Computed values

K3CuZn2As3 (space group P-62m) by DFT (r2SCAN) -> density ρ 3.82 g/cm^3, formation energy ΔEcp relative to the most competing phases 39 meV atom⁻¹, cohesive energy (E_coh) 2.50 eV per atom, DOS at EF 0.20 per eV per atom
KTlF4 (space group I4_1/a) by DFT (r2SCAN) -> total magnetic moment per atom 0.0 μB/atom
(POBr3)(P4O9) (space group Cm) by r2SCAN+D4 -> volume 18 Å^3/atom
VWO4 (space group Cmmm) by hybrid DFT (HSE06) -> bandgap calculated with the HSE06 hybrid functional 1.10 eV
KFeN2 (space group C2/c) by DFT (r2SCAN) -> maximum atomic magnetic moment μ_max 1.18 Bohr magnetons, magnetization 0.00 T, energetic preference for ferromagnetism over the lowest-lying alternative ordering -83 meV per magnetic atom
Ir2F9 (space group P1) by DFT (r2SCAN) -> volume 14 Å^3/atom
BaHgSe2 (space group Pmc2_1) by hybrid DFT (HSE06) -> calculated energy gap 1.6 eV; vs experiment: band gap 1.56 eV (optical diffuse reflectance spectroscopy)
Cs2KAu3P2 (space group R-3m) by HSEsol -> calculated energy gap 1.8 eV
KFeSiO4 (space group I-4) by r2SCAN+U -> volume 16 Å^3/atom
La2YCrO6 (space group P2_1/c) by r2SCAN+U -> maximum atomic magnetic moment μ_max 2.44 Bohr magnetons, magnetization 0.00 T, energetic preference for ferromagnetism over the lowest-lying alternative ordering -2 meV per magnetic atom
Cs2KNbSn5 (space group Cmcm) by DFT (r2SCAN) -> maximum atomic magnetic moment μ_max 0.03 Bohr magnetons, magnetization 0.01 T, magnitude of the spin polarisation P at the Fermi energy 2 %
Li2MnGe (space group F-43m) by DFT (r2SCAN) -> volume 15 Å^3/atom